Computed values

Task: estimate the r2SCAN+rVV10 result for NaSmS₂ (#166).
Answer: volume 23.3 Å³ per atom

Q: What does r2SCAN+rVV10 give for TlSe₂ (#140) (remark: with spin-orbit coupling)?
A: The energy above competing phases is 45 meV/atom.

Q: What does DFT-r2SCAN give for kesterite-type CZTS?
A: The volume is 19.8 Å³ per atom.
Experiment gives Cu2ZnSnS4 (I-4) a volume of 20.02 Å³/atom (293 K, diffraction).

Q: What does r2SCAN+rVV10 give for Ba5Sr3Ca8Si8 (Pm)?
A: The shear modulus is 23 GPa and the Young's modulus is 56 GPa.

Q: What does r2SCAN+rVV10 give for K₄Ta₅W₁₀N₂₀ (#38)?
A: The formation energy is -0.84 eV per atom.

Task: estimate the DFT-r2SCAN result for Cs₂Bi₄O₁₁ (#12).
Answer: volume 18.7 Å³ per atom

Q: What does r2SCAN, from the Fermi surface give for dinickel silicide (Ni₂Si) (#62)?
A: The mean plasma frequency is 4.40 eV.
When it is measured, the plasma energy is 2.4 eV (optical).

Task: estimate the DFT (LDA) result for Hf₂ZrSi₂Se (#59).
Answer: shear modulus 72 GPa and Young's modulus 183 GPa

Q: What does DFT-r2SCAN give for the BaLaPd₄GeSi₃(001) surface (#129) (alternative slab cut)?
A: The surface energy is 0.85 J/m².

Q: What does DFT-r2SCAN give for the (01-12) surface of Y5Cu4Bi3 (P-3m1)?
A: The work function is 3.86 eV.

Task: estimate the HSE06+D3 result for antimony selenide (Sb₂Se₃) (#14).
Answer: volume 25.9 Å³ per atom
Measurements on Sb2Se3 (Pnma) find a volume of 27.09 Å³/atom (diffraction).

Q: What does DFT-r2SCAN give for LiY₂Mg₁₀Si (#129) (remark: the magnetic order is undecided)?
A: The net magnetic moment is 0.04 μB per atom.

Q: What does DFT-HSE06 give for Ba2InAlO5 (P63/mmc)?
A: The net magnetic moment is 0.00 μB per atom.

Q: What does DFT-r2SCAN give for LiAuSi (F-43m)?
A: The bulk modulus is 84 GPa.

Task: estimate the RPBE result for the MnPd₄In(010) surface (#63) (remark: on (010), C next to Pd, O to Mn and Pd).
Answer: energy of CO2's fragments side by side in RPBE 0.17 eV

Task: estimate the DFT-HSE06 result for niobium dioxide bromide (NbO₂Br) (#62).
Answer: calculated band gap 3.11 eV

Task: estimate the r2SCAN+U result for the (10-17) surface of MnVO2 (R-3m).
Answer: surface energy 1.24 J/m²

Task: estimate the r2SCAN+rVV10 result for AgSc(CO₃)₂ (#148).
Answer: shear modulus 29 GPa and Young's modulus 79 GPa

Q: What does DFT-r2SCAN give for Ca₂NbSbO₇ (#46)?
A: The net magnetic moment is 0.00 μB per atom.

Task: estimate the DFT-r2SCAN result for KSiAsTe (#14).
Answer: shear modulus 11 GPa and Young's modulus 27 GPa

Q: What does RPBE give for the (101) surface plane of anilite (Cu₇S₄) (slab: large)?
A: The adsorption energy of H by RPBE is 0.25 eV.

Q: What does DFT-HSE06 give for β-tungsten disilicide?
A: The calculated least direct gap is 1.15 eV, the density is 10.00 g/cm³ and the energy above competing phases is 72 meV/atom.
Measurements on it find a density of 10.12 g/cm³ (CrSi2 type (C40), X-ray density).

Q: What does DFT-HSE06 give for Cd₂SF₂ (#164)?
A: The calculated band gap is 2.22 eV.

Q: What does DFT-PBEsol give for Nb₃₁C₃₂ (#221)?
A: The volume is 11.1 Å³ per atom.